Compound; Space group; System; Functional; Atomic volume [Å³ per atom]; experiment
YW6P4Cl4; P-1, #2; -2.4% [010] uniaxial strain; PET-MAD-S 1.6 (machine-learned potential); 18.7; -
Ga3NAs2; P3m1, #156; -; LDA; 18.3; -
SrZrBi2; R-3m, #166; -; PBEsol; 30.9; -
PtNi7Si4; Pmm2; -; PBEsol; 11.2; -
rhombohedral K2Sn2O3; R-3m; -; r2SCAN; 21.3; volume = 21.28 Å³/atom (diffraction)
W2NbCrN4; P3m1, #156; (0001) in-plane biaxial strain of +2%; r2SCAN; 10.1; -
low quartz (SiO2); -; -; BKS (force field); 12.7; volume = 12.56 Å³/atom (diffraction)
Co5Cu3; P-6m2, #187; (0001) in-plane biaxial strain of -2.4%; EAM (force field); 11.1; -
MgAlLuO4; I4mm, #107; -; PBEsol; 10.6; -
Mo3ReSe8; Pmm2, #25; -; r²SCAN+rVV10; 20.6; -
ScCu6Al6; Immm, #71; -; PET-OMAD-S (machine-learned potential); 13.7; -
CuMnSb; I-4m2, #119; -3% [100] uniaxial strain; PBEsol; 17.6; -
RuCoCu4Al6; P2/m, #10; -; LDA; 13.2; -
KCuNbN2; P-4m2, #115; (100) in-plane biaxial strain of +0.8%; PET-MAD-S 1.6 (machine-learned potential); 17.2; -
TiSi2; Fm-3m; -; MACE-MPA-0 (machine-learned potential); 16.6; TiSi2 (Fddd): volume = 14.14 Å³/atom (diffraction)
ordered Sn0.5Si0.5O2; I4_1md, #109; (001) in-plane biaxial strain of +2.4%; rigid-ion Morse (force field); 10.6; -